## Al2Mg3O6 (space group R3m, rhombohedral), -0.8% biaxial strain in the (0001) plane
rigid-ion Morse (force field) results
strain energy per atom: 1.345 meV atom⁻¹
half-trace of the in-plane stress tensor (compression negative): -2.599 GPa

## CoIr3 (space group Cmmm, orthorhombic)
PBEsol results
d_max from Co to its first coordination shell: 2.677 angstrom

## Ni3Pd2 (space group Immm, orthorhombic), no spin
LDA results
remark: doubtful
near-Fermi-level density of states (DOS, window half-width ≈ 0.4 eV): 1.937 states/eV per atom

## CoCu3 (space group Cmmm), +1% uniaxial strain along [100]
MEAM (force field) results
atomic volume: 11.8 Å³/atom

## AgMo (space group Cmmm, orthorhombic), -2.4% uniaxial strain along [100]
PBE results
atomic volume: 16.6 Å³/atom

## Ba3SeSi (space group Pm-3m, cubic)
PBE results
remark: without LO-TO splitting
maximum zone-center phonon frequency (no LO-TO splitting): 184 cm-1

## 4H-SiC (space group P63mc), started as P63mc (form 2)
PBEsol results
atomic volume: 10.4 Å³/atom
lab value: SiC (R3m): volume 10.33 Å³/atom (diffraction)

## ordered SnS0.2Se0.4Te0.4 (space group Imm2, orthorhombic)
PET-OMat-S (machine-learned potential) results
atomic volume: 29.6 Å³/atom

## BaPbTi2O6 (space group P4/mmm), on the lattice of BaPbHf2O6
PBEsol results
calculated electronic band gap: 1.58 eV

## NbW (space group Pm-3m, cubic)
MACE-MPA-0 (machine-learned potential) results
ΔE (vs. Cmme phase): -3.93 meV atom⁻¹

## ordered PbS0.5Se0.5, 2D form
PBEsol results
remark: doubtful
E_vac − E_CBM: 3.08 eV

## C2SnTi (space group R-3m, rhombohedral), at 6 GPa
PBEsol results
atomic volume: 11.3 Å³/atom

## orthorhombic N2SiZn, +0.75% uniaxial strain along [100]
HSE06@PBE results
calculated electronic band gap: 4.90 eV

## HfMgO3 (space group P4mm, tetragonal), on the lattice of MgTiO3
PBE results
calculated electronic band gap: 2.21 eV

## Al2RhRu (space group Fm-3m, cubic), on the lattice of RuCoAl2
PBEsol results
C44: 155.6 GPa
Poisson's ratio νH in the Hill approximation: 0.271
polycrystalline longitudinal sound velocity: 7.533 km s⁻¹
S-wave velocity of the polycrystalline material: 4.221 km s⁻¹
θD from elastic constants: 606.4 K

## delta-MoN (space group P63mc, hexagonal), +3.6% uniaxial strain along [0001], other dimensions held
PBEsol results
near-Fermi-level density of states (DOS, window half-width ≈ 0.4 eV): 0.443 states/eV per atom
strain energy per atom: 29.02 meV atom⁻¹
uniaxial normal stress (compression negative): 25.82 GPa

## GaNbO6Sr2 (space group P4/mmm, tetragonal)
PBEsol results
lattice parameter a: 3.949 angstrom
lattice parameter c: 7.935 angstrom
crystallographic density Dx: 5.822 g/cm^3
mean nearest-neighbour (NN) spacing: 2.095 angstrom
smallest first-neighbour distance of oxygen: 1.943 angstrom
d_max from O to its first coordination shell: 2.024 angstrom

## C8Si7Ta (space group R3m, rhombohedral)
PBE results
crystallographic density Dx: 4.475 g/cm^3
mean nearest-neighbour (NN) spacing: 1.913 angstrom
lattice parameter a: 3.127 angstrom
lattice parameter c: 62.28 angstrom
mean distance d_avg of the 4 nearest atoms from the Ta site: 2.073 angstrom

## β-F2Pb, -1.2% biaxial strain in the (001) plane
vdW-DF results
atomic volume: 18.5 Å³/atom
lab value: unstrained F2Pb (Fm-3m): volume 17.46 Å³/atom (diffraction)

## ordered Sn0.375Si0.125Ge0.5 (space group R3, rhombohedral), +2% biaxial strain in the (0001) plane
MACE-MPA-0 (machine-learned potential) results
strain energy per atom: 4.249 meV atom⁻¹
half-trace of the in-plane stress tensor (compression negative): 1.314 GPa

## AsCs2I6K (space group Fm-3m, cubic)
PBEsol results
remark: doubtful
reciprocal of the direction-averaged inverse hole effective mass: 1.069 m_0

## berthierite (FeS4Sb2) (space group Pnma, orthorhombic), -2.4% uniaxial strain along [100], other dimensions held
r2SCAN results
remark: doubtful
strain energy per atom: 2.944 meV atom⁻¹
uniaxial normal stress (compression negative): -1.949 GPa

## Na3SbSe3 (space group P213, cubic)
HSE06@PBE results
calculated electronic band gap: 2.67 eV

## ordered WS1.5Se0.5 (space group P3m1, trigonal)
HSE06@PBE results
calculated electronic band gap: 1.10 eV